Simulation summary

Q: What does r2SCAN+U+rVV10 give for F₄MnSn (No. 5)?
A: The in-plane electron mass is 0.91 mₑ, the electron effective mass m_n* (density of states) is 3.7 mₑ, the electron effective density of states (Nc) at room temperature is 1.8e+20 per cm³, the energy distance to the next-lowest conduction band with the same spin orientation is 0.18 eV, the energy offset to the CBM of the other spin channel is 0.01 eV and the m_h is 3.9 mₑ.

Q: What does r2SCAN+rVV10 give for Sb₂Se (No. 1)?
A: The in-plane electron mass is 0.31 mₑ, the electron effective mass m_n* (density of states) is 0.42 mₑ, the electron effective density of states (Nc) at room temperature is 6.8e+18 per cm³, the energy offset of the second conduction band from the first is 0.57 eV, the m_h is 0.28 mₑ and the hole effective mass parallel to the layers is 0.44 mₑ.

Task: estimate the r2SCAN+U+rVV10 result for Cl₆InMn (No. 5).
Answer: in-plane electron mass 2.9 mₑ, electron effective mass m_n* (density of states) 2.3 mₑ, electron effective density of states (Nc) at room temperature 8.6e+19 per cm³, energy distance to the next-lowest conduction band with the same spin orientation 3.17 eV, energy offset to the CBM of the other spin channel 2.48 eV and m_h 2.4 mₑ

Q: What does r2SCAN+rVV10 give for KP₁₅ (No. 2)?
A: The in-plane electron mass is 0.90 mₑ, the electron effective mass m_n* (density of states) is 1.1 mₑ, the electron effective density of states (Nc) at room temperature is 3e+19 per cm³, the energy offset of the second conduction band from the first is 0.15 eV, the m_h is 3.5 mₑ and the hole effective mass parallel to the layers is 2.7 mₑ.

Q: What does r2SCAN+rVV10 give for AgVO₃·H₂O (No. 62)?
A: The in-plane electron mass is 6.2 mₑ, the electron effective mass m_n* (density of states) is 15 mₑ, the electron effective density of states (Nc) at room temperature is 1.5e+21 per cm³, the energy offset of the second conduction band from the first is 0.00 eV, the m_h is 15 mₑ and the hole effective mass parallel to the layers is 13 mₑ.

Q: What does r2SCAN+U+rVV10 give for Cl₃Ti (No. 12)?
A: The in-plane electron mass is 11 mₑ, the electron effective mass m_n* (density of states) is 14 mₑ, the electron effective density of states (Nc) at room temperature is 1.3e+21 per cm³, the energy distance to the next-lowest conduction band with the same spin orientation is 0.00 eV, the m_h is 17 mₑ and the hole effective mass parallel to the layers is 12 mₑ.

Task: estimate the r2SCAN+rVV10 result for Br₂Mg₃O₆Te₂ (No. 12).
Answer: in-plane electron mass 0.68 mₑ, electron effective mass m_n* (density of states) 1.3 mₑ, electron effective density of states (Nc) at room temperature 3.8e+19 per cm³, energy offset of the second conduction band from the first 0.83 eV, m_h 3.8 mₑ and hole effective mass parallel to the layers 4.2 mₑ

Q: What does r2SCAN+rVV10 give for ordered Sn₀.₅Ge₀.₅S (No. 11)?
A: The in-plane electron mass is 0.37 mₑ, the electron effective mass m_n* (density of states) is 0.83 mₑ, the electron effective density of states (Nc) at room temperature is 1.9e+19 per cm³, the energy offset of the second conduction band from the first is 0.48 eV, the m_h is 0.64 mₑ and the hole effective mass parallel to the layers is 0.59 mₑ.

Task: estimate the r2SCAN+rVV10 result for F₅HPb₂ (No. 63).
Answer: in-plane electron mass 0.72 mₑ, electron effective mass m_n* (density of states) 1.0 mₑ, electron effective density of states (Nc) at room temperature 2.6e+19 per cm³, energy offset of the second conduction band from the first 0.79 eV, m_h 1.8 mₑ and hole effective mass parallel to the layers 1.4 mₑ

Q: What does r2SCAN+rVV10 give for F₃GeIn (No. 4)?
A: The in-plane electron mass is 0.43 mₑ, the electron effective mass m_n* (density of states) is 0.58 mₑ, the electron effective density of states (Nc) at room temperature is 1.1e+19 per cm³, the energy offset of the second conduction band from the first is 1.03 eV, the m_h is 1.6 mₑ and the hole effective mass parallel to the layers is 2.0 mₑ.

Q: What does r2SCAN+rVV10 give for Bi₂ClCrSe₄ (No. 12)?
A: The in-plane electron mass is 1.2 mₑ, the electron effective mass m_n* (density of states) is 2.1 mₑ, the electron effective density of states (Nc) at room temperature is 7.4e+19 per cm³, the energy distance to the next-lowest conduction band with the same spin orientation is 0.23 eV, the m_h is 0.67 mₑ and the hole effective mass parallel to the layers is 0.52 mₑ.

Task: estimate the r2SCAN+rVV10 result for C₅H₆AgN₃O₃ (No. 1).
Answer: in-plane electron mass 3.6 mₑ, electron effective mass m_n* (density of states) 3.1 mₑ, electron effective density of states (Nc) at room temperature 1.4e+20 per cm³, energy offset of the second conduction band from the first 0.09 eV, m_h 7.5 mₑ and hole effective mass parallel to the layers 24 mₑ

Task: estimate the r2SCAN+U+rVV10 result for BrITi (No. 31).
Answer: in-plane electron mass 3.9 mₑ, electron effective mass m_n* (density of states) 5.5 mₑ, electron effective density of states (Nc) at room temperature 3.3e+20 per cm³, energy distance to the next-lowest conduction band with the same spin orientation 0.01 eV, m_h 6.5 mₑ and hole effective mass parallel to the layers 4.4 mₑ

Q: What does r2SCAN+rVV10 give for AlGa₂Te₃ (No. 12)?
A: The in-plane electron mass is 0.29 mₑ, the electron effective mass m_n* (density of states) is 0.85 mₑ, the electron effective density of states (Nc) at room temperature is 2e+19 per cm³, the energy offset of the second conduction band from the first is 0.03 eV, the m_h is 0.60 mₑ and the hole effective mass parallel to the layers is 0.95 mₑ.

Task: estimate the r2SCAN+rVV10 result for ErISe (No. 59).
Answer: in-plane electron mass 0.62 mₑ, electron effective mass m_n* (density of states) 0.98 mₑ, electron effective density of states (Nc) at room temperature 2.4e+19 per cm³, energy offset of the second conduction band from the first 0.00 eV, m_h 0.78 mₑ and hole effective mass parallel to the layers 0.71 mₑ

Q: What does r2SCAN+rVV10 give for C16H20Co3N14O12 (P-1)?
A: The in-plane electron mass is 16 mₑ, the electron effective mass m_n* (density of states) is 7.8 mₑ, the electron effective density of states (Nc) at room temperature is 5.5e+20 per cm³, the energy distance to the next-lowest conduction band with the same spin orientation is 0.04 eV, the energy offset to the CBM of the other spin channel is 0.02 eV and the m_h is 18 mₑ.

Q: What does r2SCAN+rVV10 give for C₂H₅N₄O₃PZn (No. 14)?
A: The in-plane electron mass is 8.9 mₑ, the electron effective mass m_n* (density of states) is 11 mₑ, the electron effective density of states (Nc) at room temperature is 9e+20 per cm³, the energy offset of the second conduction band from the first is 0.00 eV, the m_h is 22 mₑ and the hole effective mass parallel to the layers is 30 mₑ.

Q: What does r2SCAN+rVV10 give for C6H4Cl2N2NiO (P2/c)?
A: The in-plane electron mass is 2.7 mₑ, the electron effective mass m_n* (density of states) is 2.7 mₑ, the electron effective density of states (Nc) at room temperature is 1.1e+20 per cm³, the energy distance to the next-lowest conduction band with the same spin orientation is 0.00 eV, the m_h is 1.6 mₑ and the hole effective mass parallel to the layers is 1.1 mₑ.

Q: What does r2SCAN+rVV10 give for BrGaTe (No. 36)?
A: The in-plane electron mass is 0.33 mₑ, the electron effective mass m_n* (density of states) is 1.1 mₑ, the electron effective density of states (Nc) at room temperature is 2.8e+19 per cm³, the energy offset of the second conduction band from the first is 0.06 eV, the m_h is 0.76 mₑ and the hole effective mass parallel to the layers is 0.55 mₑ.

Q: What does r2SCAN+U+rVV10 give for PaTiBr6 (C2/m)?
A: The in-plane electron mass is 3.1 mₑ, the electron effective mass m_n* (density of states) is 7.6 mₑ, the electron effective density of states (Nc) at room temperature is 5.3e+20 per cm³, the energy distance to the next-lowest conduction band with the same spin orientation is 0.04 eV, the energy offset to the CBM of the other spin channel is 0.52 eV and the hole effective mass parallel to the layers is 46 mₑ.

Task: estimate the r2SCAN+rVV10 result for AsSe₄Y (No. 2).
Answer: in-plane electron mass 0.52 mₑ, electron effective mass m_n* (density of states) 1.3 mₑ, electron effective density of states (Nc) at room temperature 3.7e+19 per cm³, energy offset of the second conduction band from the first 0.59 eV, m_h 1.5 mₑ and hole effective mass parallel to the layers 1.1 mₑ

Q: What does r2SCAN+rVV10 give for GeS (Imm2)?
A: The in-plane electron mass is 0.57 mₑ, the electron effective mass m_n* (density of states) is 0.40 mₑ, the electron effective density of states (Nc) at room temperature is 6.3e+18 per cm³, the energy offset of the second conduction band from the first is 2.18 eV, the m_h is 0.59 mₑ and the hole effective mass parallel to the layers is 0.62 mₑ.
Experiment gives GeS (orthorhombic layered, Pnma) a hole mass of 2.44 m_e (along c, 77 K, ARPES).

Q: What does r2SCAN+rVV10 give for ordered Hf₀.₅Ti₀.₅S₂ (No. 12)?
A: The in-plane electron mass is 0.56 mₑ, the electron effective mass m_n* (density of states) is 1.2 mₑ, the electron effective density of states (Nc) at room temperature is 3.2e+19 per cm³, the energy offset of the second conduction band from the first is 0.21 eV, the m_h is 0.66 mₑ and the hole effective mass parallel to the layers is 1.8 mₑ.

Task: estimate the r2SCAN+U+rVV10 result for AgBr₄Cr (No. 10).
Answer: in-plane electron mass 1.9 mₑ, electron effective mass m_n* (density of states) 9.4 mₑ, electron effective density of states (Nc) at room temperature 7.2e+20 per cm³, energy distance to the next-lowest conduction band with the same spin orientation 0.24 eV, m_h 1.7 mₑ and hole effective mass parallel to the layers 1.2 mₑ